Simulation summary

monoclinic Hf₂TiVO₈ (Pm), +1.5% (010) biaxial strain / DFT-PBEsol / largest local magnetic moment (spin contribution): 0.922 μB / ΔE vs. the undeformed cell: 5.234 meV per atom / ⟨σ∥⟩ (tension positive): 3.205 GPa
tetragonal Ba₂Mn₂OSe₂F₂ (I4/mmm), ferromagnetic / DFT-PBE / largest local magnetic moment (spin contribution): 4.582 μB
rhombohedral MnHfO₃ (R3̄) / DFT-PBEsol / largest local magnetic moment (spin contribution): 4.324 μB
AuFeV2O7 (C2) / DFT-PBE / largest local magnetic moment (spin contribution): 3.921 μB
orthorhombic MnFeNiO₄ (Imma) / DFT-r2SCAN / largest local magnetic moment (spin contribution): 3.910 μB
orthorhombic ZnMn₂Ti₂O₈ (Cmce) / PBE+U / largest local magnetic moment (spin contribution): 3.860 μB
grattarolaite (Fe₃PO₇), -1.5% (0001) biaxial strain / DFT-PBEsol (remark: not the ground state) / largest local magnetic moment (spin contribution): 3.694 μB / ΔE vs. the undeformed cell: 2.565 meV per atom / ⟨σ∥⟩ (tension positive): -2.263 GPa [expt.: Fe3PO7 (R3m): ordered moment 4.14 μB (for Fe, at 4.5 K, by neutron diffraction, on a powder)]
BaCa2V6O15 (P1) / PBE+U / largest local magnetic moment (spin contribution): 1.010 μB
Li2FeP2S6 (P312), +1.5% biaxial strain in the (0001) plane, other dimensions held / PBEsol+U / largest local magnetic moment (spin contribution): 3.683 μB
La2Mn2O3Se2 (I4/mmm) / DFT-PBEsol / largest local magnetic moment (spin contribution): 3.587 μB [expt.: ordered moment 4.147 μB (for Mn, 6 K, neutron powder diffraction)]
Sc10CrBi5 (I422) / DFT-PBE / largest local magnetic moment (spin contribution): 2.500 μB
cubic Zr₆Co₇Sn₁₆ (Fm3̄m) / DFT-PBE / largest local magnetic moment (spin contribution): 0.620 μB
MnGe2Cr2O6 (Pnnm) / DFT-r2SCAN / largest local magnetic moment (spin contribution): 4.520 μB
orthorhombic Gd₅Ge₂Sb₂ (Cmce) / PBE+U / largest local magnetic moment (spin contribution): 7.160 μB
tetragonal LiFeSnO₄ (I4̄m2) / PBE+U / largest local magnetic moment (spin contribution): 4.094 μB
VO2 (P42/mnm), on the lattice of SnO2 / LAK / largest local magnetic moment (spin contribution): 1.176 μB
tetragonal PaCl₄ (I4₁/amd), constrained to the PaBr₄ lattice / DFT (LDA) / largest local magnetic moment (spin contribution): 1.006 μB
CaCu3Sn4O12 (Im-3) / DFT-PBEsol / largest local magnetic moment (spin contribution): 0.565 μB
hexagonal Lu₂MoN₂O₂ (P6̄m2), 2.5 GPa / HSEsol / largest local magnetic moment (spin contribution): 0.789 μB
Ba2FeCrF9 (P21) / PBE+U / largest local magnetic moment (spin contribution): 3.770 μB
trigonal RbFeMo₂O₈ (P3̄m1), [11̄00] axis strained uniaxially by +1.5% / DFT (LDA) / largest local magnetic moment (spin contribution): 0.886 μB / ΔE vs. the undeformed cell: 0.987 meV per atom / uniaxial stress (tension positive): 1.479 GPa [expt.: unstrained RbFeMo2O8 (P-3): ordered moment 3.9 μB (for Fe, 2 K, neutron diffraction)]
CoCl₂, 2D form / HSEsol / largest local magnetic moment (spin contribution): 2.670 μB
monoclinic HfTi₂VO₈ (Pm), [100] axis strained uniaxially by +0.8% / BLYP / largest local magnetic moment (spin contribution): 0.982 μB
cubic MnSe (F4̄3m), spins antiparallel between neighbouring (111) planes / DFT (LDA) / largest local magnetic moment (spin contribution): 3.705 μB / energy referenced to the solution from a ferromagnetic initial guess: -283.8 meV per Mn atom
MnP-type FeP (Pnma), -3% (010) biaxial strain / r2SCAN+rVV10 / largest local magnetic moment (spin contribution): 1.093 μB [expt.: unstrained FeP (Pnma): ordered moment 0.46 μB (for Fe, 4.2 K, Fe I site)]
monoclinic Mn₃NiP₄O₁₆ (Pm) / DFT-r2SCAN / largest local magnetic moment (spin contribution): 3.740 μB
Nb3VO8 (Cmmm) / DFT-r2SCAN (remark: not the ground state; doubtful: differences from other cells or methods may come from unequal k-meshes, smearings or other settings) / largest local magnetic moment (spin contribution): 1.775 μB
monoclinic Mo₄GaSe₄S₄ (Cm) / DFT-HSE06 / largest local magnetic moment (spin contribution): 0.224 μB
trigonal LiSnVF₆ (P312) / PBE+U / largest local magnetic moment (spin contribution): 1.890 μB
trigonal VW₂NbS₈ (P3m1) / vdW-DF2 / largest local magnetic moment (spin contribution): 0.848 μB
monoclinic Na₅Fe₂Cr₅O₁₂ (C2) / PBE+U / largest local magnetic moment (spin contribution): 3.720 μB
tetragonal La₂FeAlO₆ (P4/mmm) / DFT-r2SCAN / largest local magnetic moment (spin contribution): 4.128 μB